Computed values

Calculations on trigonal BiSbTe2 (space group #156) with PET-OMat-S+D3(BJ) (machine-learned potential) yield an E_form of -0.16 eV per atom. With PBEsol, we obtain for PbBiScTe4 (space group I-4m2) an E_form of -0.46 eV per atom. Calculations on NbMnSi2 (space group Pmn21) with PET-OMat-S (machine-learned potential) yield an E_form of -0.41 eV per atom. Calculations on tetragonal GeCO4 (space group #125) with LDA yield an E_form of -0.99 eV per atom. Calculations on orthorhombic AgCu2Sn (space group #25) with PBEsol yield an E_form of 0.02 eV per atom. Calculations on orthorhombic Pb2SSe (space group #25) with PBEsol yield an E_form of -0.53 eV per atom. With PBE, we obtain for HfWSi (space group F-43m) an E_form of 0.59 eV per atom. Calculations on BiSbSe3 (space group C2/m) with LDA (remark: doubtful: it includes the strain energy of another functional's geometry) yield an E_form of -0.24 eV per atom. With PET-OMat-S (machine-learned potential), we obtain for CaGa2 (space group Fd-3m) an E_form of -0.44 eV per atom. Experimentally, CaGa2 (P63/mmc) has a formation enthalpy of -116 kJ/mol (give or take 0.05, at 298 K, by liquid-gallium solution calorimetry). With r2SCAN, we obtain for tetragonal Pb2TiZrO6 (space group #123) an E_form of -2.62 eV per atom. With PBE, we obtain for hexagonal TaZr2C3 (space group #187) (remark: doubtful: it includes the strain energy of another functional's geometry) an E_form of -0.62 eV per atom. Calculations on hexagonal Ta5Si3 (space group P63/mcm) with r2SCAN (remark: doubtful: it includes the strain energy of another functional's geometry) yield an E_form of -0.54 eV per atom. As measured, Ta5Si3 (I4/mcm) has a formation enthalpy of -0.4345 eV/atom.